Formula	Symmetry	System	Theory	Bulk modulus B0 [GPa]	measured
h-lutetium manganite	P63cm	-	r2SCAN+U	175	-
LiCoCr4S8	F-43m	-	r2SCAN meta-GGA	80	-
CrTiNb8O7	P4/mmm	-	DFT (PBEsol)	238	-
ordered Ga0.8Al0.2As	I-4	-	r2SCAN meta-GGA	73	-
ZrMnAs2	P-3m1	-	r2SCAN meta-GGA	76	-
Ta4MnFe	P4/nmm	-	r2SCAN meta-GGA	177	-
Co5Cu3Be6	P4/mmm	-	DFT (PBEsol)	190	-
MnCoGa6	Cmmm	-	r2SCAN meta-GGA	96	-
HgCd3Te4	P-43m	-	r2SCAN+rVV10	43	-
ReRuOsIr	Amm2	-	r2SCAN meta-GGA	395	-
Mn3WO6	Pa-3	-	r2SCAN+U	115	-
TiSi (titanium monosilicide)	I41/amd	-	r2SCAN meta-GGA	155	-
olivine-type cobalt(III) phosphate	-	-	r2SCAN+U	64	-
Nb6Mn6ZnGaSi4	P3	-	r2SCAN meta-GGA	155	-
Mn5Rh4Pt	R-3m	-	r2SCAN meta-GGA	176	-
Zr2VMo5N3	P4/mmm	-	r2SCAN meta-GGA	258	-
Sr2Ta4H13	F-43m	-	r2SCAN meta-GGA	114	-
NaTaO2	P63/mmc	-	r2SCAN meta-GGA	172	-
MgSc2WO4N2	P1	-	r2SCAN meta-GGA	176	-
Ba2NiSbO6	R-3m	-	r2SCAN meta-GGA	110	-
CaMn2F6	Pbcn	-	r2SCAN+U	69	-
Ti9PbSi2C6	P-3m1	-	r2SCAN meta-GGA	177	-
InWN3	R-3m	-	r2SCAN meta-GGA	93	-
Cu3O2(BO3)	P21/c	-	r2SCAN meta-GGA	148	-
CdZnSnSb2Se	P3m1	-	r2SCAN+rVV10	49	-
SrLaAlO4	I4mm	no spin	r2SCAN meta-GGA	161	-
Ba2Si(BF4)2F6	C2/m	-	r2SCAN meta-GGA	51	-
Co6ZnAl	P4/mmm	-	r2SCAN meta-GGA	181	-
KVO3 (potassium vanadium trioxide)	Pbcm	-	r2SCAN+rVV10	37	bulk modulus 84.7 GPa (single crystal, linear P-V fit, diamond-anvil single-crystal XRD)
2H-WS2	P63/mmc	-	r2SCAN+rVV10	61	bulk modulus 61 GPa
InGeRuO6	P-31c	-	r2SCAN meta-GGA	187	-
lacunar spinel GeV4S8	-	-	r2SCAN meta-GGA	64	bulk modulus 105 GPa (give or take 4, at room temperature, by x-ray diffraction under pressure, on a powder)